Calculations on Mg3Ag4In [R-3m] (+0.5% biaxial strain in the (0001) plane) with revTPSS yield a density of states within about 0.2 eV of the Fermi level of 0.253 states/eV per atom. With PET-MAD-S 1.6 (machine-learned potential), we obtain for NaGeNO [Pca21] (+4.5% shear strain between [001] and [010]) an energy relative to the unstrained cell of 3.550 meV/atom and a shear stress of 1.963 GPa. With PBEsol, we obtain for a sheet of BN (+3% biaxial strain in its plane) an energy relative to the unstrained cell of 49.23 meV/atom and a mean in-plane stress, positive in tension of 9.408 N/m. With SevenNet-0 (machine-learned potential), we obtain for Ge2BiSb3S8 [Cm] (remark: doubtful: it includes the strain energy of another functional's geometry) a formation energy of -0.09 eV per atom. With GW (G₀W₀@PBE), we obtain for Sn2PbC3 [P3m1] (-3% uniaxial strain along [0001]) a theoretical smallest direct gap of 0.328 eV. With MACE-MPA-0 (machine-learned potential), we obtain for AuInO [Cmme] (at 9 GPa) a volume of 17.6 Å³ per atom. Calculations on Ruddlesden–Popper Nb2SrLi2O7 [I4/mmm] (+1.5% uniaxial strain along [001]) with LDA yield a hole mass (harmonic mean over directions) of 1.691 m_e. With GW (G₀W₀@LDA), we obtain for wurtzite CuCl [P63mc] a theoretical band gap of 1.54 eV. When CuCl (F-43m) is measured, the band gap is 3.4 eV (4 K). Calculations on SnPb4Te5 [C2/m] (+1% biaxial strain in the (100) plane) with PBEsol yield a theoretical band gap of 0.33 eV. When Pb0.8Sn0.2Te (alloy, Fm-3m) is measured, the band gap is 0.21 eV (300 K, p-type, near-surface region, from extrapolation of capacitance curve, electrolyte capacitance-voltage). Calculations on Al2ScLaO6 [R32] (at 7.5 GPa) with PBEsol yield a volume of 9.8 Å³ per atom. Calculations on zinc-blende FeN [F-43m] with r2SCAN yield a volume of 9.3 Å³ per atom. Measurements on it find a volume of 9.99 Å³/atom (diffraction). With PBE+U, we obtain for a freestanding sheet of CoBrCl an ionization energy of 6.48 eV. With PBEsol, we obtain for InAg2Ge [Fm-3m] a formation energy of 0.14 eV per atom. With PBEsol, we obtain for CuGaOSe [R3m] a formation energy of -0.62 eV per atom. Calculations on CoFe3Tl4O8 [P2] with r2SCAN yield a magnetic moment of 0.06 μB per atom. Calculations on Ni3HgCs4F12 [Cmmm] with PBE+U yield a lattice constant a of 8.710 Å, a lattice constant b of 17.36 Å and a lattice constant c of 4.363 Å. With r2SCAN, we obtain for NiAgSrF6 [P-31c] a largest spin moment on one atom of 1.850 μB. Calculations on InPdLi2 [F-43m] with AM05 yield a density of states within about 0.2 eV of the Fermi level of 0.369 states/eV per atom and a mean Fermi velocity of 8.872 10⁵ m/s. Calculations on GaAl2Au3S6 [Cm] with PBEsol yield a volume of 21.6 Å³ per atom. With PBE, we obtain for PbCdCs2Br6 [Fm-3m] (+2% biaxial strain in the (001) plane) a hole mass (harmonic mean over directions) of 0.500 m_e. Calculations on CoPtSn4 [P4/mmm] with PBE (remark: doubtful: it includes the strain energy of another functional's geometry) yield a formation energy of -0.22 eV per atom. Calculations on InRuF4 [P-43m] with PBEsol yield a magnetic moment of 0.58 μB per atom. With PBEsol, we obtain for hollandite Ru4RbO8 (+1.2% biaxial strain in the (001) plane) a density of states within about 0.4 eV of the Fermi level of 0.671 states/eV per atom, an energy relative to the unstrained cell of 1.979 meV/atom and a mean in-plane stress, positive in tension of 2.486 GPa. Calculations on GeSi2O6 [C2] with GW (G₀W₀@PBE) yield a theoretical smallest direct gap of 7.902 eV.